Task: estimate the G0W0 from r2SCAN (with r2SCAN's spin-orbit coupling added) result for orthorhombic TeSeO4 in Cmc2_1.
Answer: smallest direct bandgap in single-shot GW (G₀W₀) with spin–orbit effects 5.07 eV and computed G₀W₀+SOC gap difference E_g(direct) − E_g(fundamental) 0.40 eV

Q: What does DFT (r2SCAN) give for hexagonal LaReH9 in P-6m2?
A: The incompressibility is 62 GPa, the shear modulus is 38 GPa and the E-modulus is 94 GPa.

Q: What does r2SCAN+rVV10 give for monoclinic Sr3GaGeN2 in P2_1/m?
A: The signed spin polarisation of the current (majority +, minority −) is 0.0 %, the root-mean-square band velocity at E_F is 6.05 10⁵ m/s, the smallest principal value of the plasma frequency tensor is 0.42 eV, the ρλ product is 30.3 10⁻¹⁶ Ω m², the ρλ figure of merit along the optimum axis is 10.4 10⁻¹⁶ Ω m² and the maximum Drude plasma frequency is 5.48 eV.

Task: estimate the DFT (r2SCAN) result for orthorhombic ordered In0.5Al0.5P in Pna2_1.
Answer: ΔE_f -0.6 eV/atom

Task: estimate the r2SCAN, from the optical spectrum result for cubic Lu2PtSi in Fm-3m.
Answer: conduction-electron plasma energy 5.28 eV

Q: What does r2SCAN, from the Fermi surface give for trigonal La2CBr in P-3m1?
A: The mean plasma energy ħω_p is 2.33 eV.

Q: What does PBE, for the best-conducting or the mean polarisation give for tetragonal K2Au in I4/mmm (wavelength: 633, thickness: 10)?
A: The energy ħω_pl of the lowest plasma resonance (highest-conductivity or mean polarisation) is 1.89 eV.

Q: What does r2SCAN+rVV10 give for tetragonal LiMnSb in P4/nmm?
A: The m_h* along the heaviest direction is 1.48 m_e, the separation ΔE between the top valence band and the next lower band at the hole band edge is 0.01 eV, the minimum interband spacing to the next-higher band over near-edge electron states is 0.00 eV and the smallest separation ΔE_min to the next band for near-edge hole states is 0.00 eV.

Q: What does r2SCAN+rVV10 give for cubic CaSiH6 in F-43m?
A: The theoretical density is 1.58 g/cm3, the energy relative to the most stable decomposition products is 29 meV atom⁻¹ and the cohesive energy is 2.87 eV/atom.

Q: What does hybrid DFT (HSE06) give for tetragonal NaMgF3 in P4/mbm?
A: The computed band gap is 8.8 eV.

Q: What does DFT (r2SCAN) give for hexagonal Cu5ZnAl3 in P-62m?
A: The net magnetization is 0.0 μB/atom.

Task: estimate the DFT-PBEsol result for hexagonal La2Mg3Al in P6_3/mmc.
Answer: logarithmically averaged phonon energy ħω_log 7.7 meV, London magnetic penetration depth of the defect-free crystal 91 nm, superconducting coherence length in the clean limit 35 nm, superconducting gap anisotropy on the Fermi surface 29 % and λ × mean-squared phonon energy 126 meV²

Task: estimate the DFT (r2SCAN) result for triclinic AuSbI3Br in P1.
Answer: computed E_g (direct) 1.82 eV

Q: What does DFT (r2SCAN) give for orthorhombic Mg2VN3 in Cmc2_1?
A: The ΔE_f is -1.2 eV/atom.

Task: estimate the DFT (r2SCAN) result for hexagonal Ta2BP in P6_3/mmc.
Answer: net magnetization 0.0 μB/atom

Task: estimate the DFT (r2SCAN) result for rhombohedral Tm2Zn17 in R-3m (remark: 4f moments left out).
Answer: net magnetization 0.0 μB/atom

Task: estimate the hybrid DFT (HSE06) result for Li4TiGeO6 in C2/c.
Answer: computed E_g (direct) 4.96 eV

Task: estimate the DFT (r2SCAN) result for Ba2NiPtN2 in P42/mnm.
Answer: volume 20 A^3/atom

Task: estimate the r2SCAN+rVV10 result for BaAuBr in P-3m1.
Answer: theoretical density 6.63 g/cm3, energy relative to the most stable decomposition products 129 meV atom⁻¹ and cohesive energy 4.04 eV/atom

Q: What does hybrid DFT (HSE06) give for NbO2F in Pma2?
A: The computed band gap is 3.6 eV.
When NbO2F (alloy, Pm-3m) is measured, the band gap is 3.1 eV (diffuse reflectance).

Q: What does DFT (r2SCAN) give for BaMo6S8 in R-3 (wavelength: 555, thickness: 200)?
A: The α_sol (flat surface) is 64 %, the visible light transmittance of a film 200 nm thick is 1 %, the hyperbolic bandwidth is 0.00 eV and the reflectance contrast between polarisations at 555 nm is 1 points.

Task: estimate the DFT (r2SCAN) result for monoclinic AgTe2 in C2.
Answer: theoretical density 5.82 g/cm3, energy relative to the most stable decomposition products 92 meV atom⁻¹ and cohesive energy 2.43 eV/atom

Q: What does DFT (r2SCAN) give for TlP in P3121?
A: The volume is 28 A^3/atom.

Q: What does hybrid DFT (HSE06) give for B8 BaO?
A: The computed band gap is 3.8 eV.
When BaO (rocksalt, Fm-3m) is measured, the band gap is 4.0 eV.